DFT results

Calculations on orthorhombic V2MoO8 in Cmm2, orthorhombic with r2SCAN + SOC (remark: The undoped crystal's own electrons and holes change the coefficient by 10 μV/K or more up to 10¹⁸ per cm³ at 900 K, and the second set's often at heavier doping and lower temperature too. Those values hang on the gap, and on giving electrons and holes the same relaxation time. r2SCAN usually makes a gap too narrow. HSE06 gives these bands a gap of 2.12 eV) yield a undoped conductivity over relaxation time (600 K) of 0.00014 ×10¹⁸ per Ω m s and a undoped conductivity over relaxation time (900 K) of 0.0098 ×10¹⁸ per Ω m s.

Calculations on Co2MnGe in Fm-3m with r2SCAN yield a site moments (Co) of 1.04 μB, a site moments (Mn) of 3.17 μB and a site moments (Ge) of -0.05 μB. In experiments on Co2MnGe (Fm-3m), the ordered moment is 0.93 μB (for Co, XMCD) and the ordered moment is 3.6 μB (L21, for Mn).

With HSE06 + SOC, we obtain for hole transport in beta-sodium bisulphate (remark: The holes are so heavy that they may hop rather than move in bands, which the calculation assumes) a Seebeck coefficient at 900 K (doping 1e+18 per cm³) of 850 μV/K, a Seebeck coefficient at 900 K (doping 1e+19 per cm³) of 652 μV/K, a Seebeck coefficient at 900 K (doping 1e+20 per cm³) of 453 μV/K and a Seebeck coefficient at 900 K (doping 1e+21 per cm³) of 252 μV/K.

With HSE06, we obtain for cubic Cs2Ba2(CO3)3 in I213, cubic an electronic permittivity of 2.58, a refractive index of 1.61, a birefringence of 0.000, a reflectance below the gap of 0.054 and an electronic polarisability of 22.9 Å³ per formula unit.

Calculations on Ca2N2F in C2/c (at 300 K) with r2SCAN (remark: metallic, and in good metals electrons carry most of the heat; the lattice part leaves out scattering by electrons, so may be too high) yield a lattice thermal conductivity (a) of 6.3 W/(m K), a lattice thermal conductivity (b) of 7.4 W/(m K) and a lattice thermal conductivity (c) of 9.6 W/(m K).

With r2SCAN, we obtain for SrMg2V2O8 in I41cd (at 600 K) a median free path (heat carriers) of 4.5 nm, a median speed (heat carriers) of 2.4 km/s and a median lifetime (heat carriers) of 2.0 ps.

With r2SCAN, we obtain for orthorhombic SrSF in Cmce, orthorhombic (T/K = 300) a cubic forces at classical thermal displacements percent of harmonic of 22, a four phonon percent of heat carrying phonons scattering of 7 and a tunnelling percent of conductivity of 7.

With HSE06, we obtain for cubic Ba2GaTaO6 in Fm-3m, cubic an electronic permittivity of 4.29, a refractive index of 2.07, a birefringence of 0.000, a reflectance below the gap of 0.122 and an electronic polarisability of 16.4 Å³ per formula unit.